Q: What does HSE06 give for WC-type ZrSe in P-6m2?
A: The volume is 19.7 Å³/atom.

Task: estimate the r2SCAN result for tetragonal Cd2PbBeS4 in I-42m.
Answer: volume 23.6 Å³/atom

When unstrained Rh3Ti (Pm-3m) is measured, the volume is 13.96 Å³/atom (diffraction).
Q: What does PBEsol give for cubic Rh3Ti in Pm-3m (+1.5% uniaxial strain parallel to [111])?
A: The volume is 13.8 Å³/atom.

Task: estimate the HSE06 result for Al3B2NP4 in R3m.
Answer: volume 14.6 Å³/atom

Q: What does r2SCAN+SOC give for hexagonal Ru3W in P63/mmc?
A: The volume is 14.1 Å³/atom.

Q: What does HSE06+D3(BJ) give for trigonal MoNbSSe3 in P3m1?
A: The volume is 19.0 Å³/atom.

When unstrained GaTe (C2/m) is measured, the volume is 29.94 Å³/atom (diffraction).
Q: What does HSE06+D3(BJ) give for rhombohedral GaTe in R-3m (+0.75% uniaxial strain parallel to [11-20])?
A: The volume is 29.0 Å³/atom.

When AlAs (F-43m) at ambient pressure is measured, the volume is 22.67 Å³/atom (diffraction).
Q: What does PBEsol give for wurtzite AlAs in P63mc (external pressure of 1 GPa)?
A: The volume is 22.6 Å³/atom.